Calculated properties

LAK run on α-magnesium sulfate, -1.5% equibiaxial strain in (001) finished: conduction-band effective mass = 0.48 mₑ
LDA run on ScAlN2 (P-6m2) finished: directionally averaged hole effective mass (harmonic mean) = 0.402 mₑ
PBE run on GeSi13 (R3m), -3% uniaxial deformation along [1-100] (remark: doubtful: the gap is so narrow that the bands may be crossed or inverted) finished: theoretical E_g = 0.1 eV
PBE run on GeSi2O6 (C2), +1.5% uniaxial strain along [001] finished: E(ε) − E(0) = 0.645 meV/atom, uniaxial stress (tension positive) = 1.280 GPa
MACE-MPA-0 (machine-learned potential) run on Sr2ZrNbO6 (P4/mmm) finished: mean atomic volume = 14 Å³ per atom
PET-MAD-S 1.6 (machine-learned potential) run on B2 PtAl finished: mean atomic volume = 15 Å³ per atom
LDA run on Zn5S3Se2 (R3m), +1.5% equibiaxial strain in (10-10) finished: cell length c = 47.71 Å, density = 4.777 g cm⁻³, average nearest-neighbor distance ⟨d_NN⟩ = 2.342 Å, shortest Se–neighbor distance in the first coordination shell = 2.388 Å, longest Se–X distance (X = first-shell neighbor) = 2.437 Å, relative change in the (10-10) interplanar spacing = -1.264 %
PBEsol run on CSi5 (P-6m2) finished: mean atomic volume = 17 Å³ per atom
MACE-MPA-0 (machine-learned potential) run on RuCo2Pt2Si10 (I4mm), under an applied pressure of 12 GPa finished: mean atomic volume = 14 Å³ per atom
PBEsol run on Ga2AlAs3 (I-4m2) finished: frequency of the lowest Γ-point optical mode (negative values denote imaginary frequencies) = 69.25 cm^-1
MACE-MPA-0 (machine-learned potential) run on Li2NbOsN6 (R-3) finished: frequency of the lowest Γ-point optical mode (negative values denote imaginary frequencies) = -179.0 cm^-1
PBEsol run on PtCu (P4/mmm) finished: mean atomic volume = 13 Å³ per atom
revTPSS run on AlBAs2 (Pmma) (remark: doubtful) finished: average DOS within approximately ±0.2 eV of the Fermi level = 0.044 states/eV per atom
PBE run on Y2O3 (P6/mmm) finished: mean atomic volume = 19 Å³ per atom [experimental value: Y2O3 (Ia-3): volume = 14.90 Å³/atom (295 K, diffraction)]
EAM (force field) run on TiWCo4 (F-43m), +2.25% biaxial strain in the (111) plane finished: E(ε) − E(0) = 12.64 meV/atom, direction-averaged in-plane stress σ_ip (positive for tension) = 6.671 GPa
HSE06 run on MgCu2S2 (P-4m2) finished: theoretical E_g = 1.4 eV
PBEsol run on GaAlAs2 (P3m1), +1.5% equibiaxial strain in (0001) finished: theoretical E_g = 0.6 eV
r²SCAN run on wurtzite indium antimonide (P6_3mc) finished: mean atomic volume = 35 Å³ per atom [experimental value: InSb (F-43m): volume = 33.98 Å³/atom (diffraction)]
PBE run on LuScTa2O8 (I-4) finished: ΔH_f = -3.2 eV per atom
PBE run on NdNiAl3 (Pm-3m) finished: a-axis length = 6.486 Å
PBEsol run on ScGa2AlO6 (P4/mmm) finished: average DOS within approximately ±0.2 eV of the Fermi level = 0.618 states/eV per atom
PET-OMAD-S+D3(BJ) (machine-learned potential) run on Cs2Pb2Cl3Br3 (Cm), +0.8% equibiaxial strain in (100) finished: mean atomic volume = 37 Å³ per atom
optB88-vdW run on Sr2TiSnO6 (I4/m), on the lattice of Sr2HfSnO6 (remark: doubtful) finished: directionally averaged hole effective mass (harmonic mean) = 1.921 mₑ
PBE run on tetragonal calcium titanate, uniaxial [100] strain of +2.25%, laterally clamped finished: E(ε) − E(0) = 4.698 meV/atom, uniaxial stress (tension positive) = 5.878 GPa